Simulation summary

When orthorhombic Mg2TaN3 in Cmc21, orthorhombic is calculated with r2SCAN, the shear modulus (VRH average) is 57.67 GPa, the E_VRH is 151.0 GPa, the Poisson's ratio from the Hill-averaged bulk and shear moduli is 0.310, the v_L (polycrystal) is 6.052 km/s and the aggregate shear-wave velocity V_S is 3.178 km/s.

When tetragonal RbPN2 in I4/mcm, tetragonal is calculated with PBEsol (remark: doubtful), the directionally averaged hole effective mass (harmonic mean) is 1.616 m0.

We ran PBEsol on tetragonal Cu2SnGaP4 in I-4, tetragonal and found that its E_f is -0.03 eV/atom.

When LaNi2P2 in I4/mmm is calculated with HSE06, the E_f is -1.10 eV/atom.

We ran PBEsol on KNi2Se2 in I4/mmm and found that its a is 3.873 angstrom, its c-axis length is 12.80 angstrom, its ρ is 5.440 g/cm³, its nearest-neighbor distance averaged over all atoms is 2.539 angstrom, its shortest Ni nearest-neighbour distance is 2.344 angstrom and its longest Ni–X distance (X = first-shell neighbor) is 2.344 angstrom. Experimentally, it has a = 3.91, c = 13.414 Å (tetragonal ThCr2Si2-type, powder, diffraction).

When Cd3ZnSe4 in I-42m is calculated with r2SCAN, the cell volume per atom is 27.2 Å3/atom.

We ran r2SCAN on cubic Ti2Rh in Fd-3m, cubic and found that its ρ is 7.283 g/cm³, its nearest-neighbor distance averaged over all atoms is 2.665 angstrom, its a is 7.129 angstrom and its ⟨d_NN⟩ (Ti site, 6-fold coordination) is 2.520 angstrom. Measurements on Ti2Rh (phase not stated) find a density of 6.76 g/cm³.

We ran PBEsol on WMoSn in I4/mmm (+0.5% biaxial strain in the (001) plane) and found that its computed electronic band gap is 0.00 eV.

We ran HSE06 on orthorhombic ordered Sc0.25Ga0.25Al0.5N in Cmmm, orthorhombic (-1.2% uniaxial deformation along [100]) and found that its computed electronic band gap is 3.50 eV.

We ran HSE06 on wolframite-type MgMoO4 and found that its cell volume per atom is 10.9 Å3/atom. In the lab, MgMoO4 (C2/m) shows a volume of 13.23 Å³/atom (293 K, diffraction).

When cubic Mg4Au4GaHg3 in P-43m, cubic is calculated with AM05, the cell volume per atom is 21.8 Å3/atom.

When monoclinic ordered MgSb1.5As0.5 in C2, monoclinic is calculated with LDA, the cell volume per atom is 28.0 Å3/atom.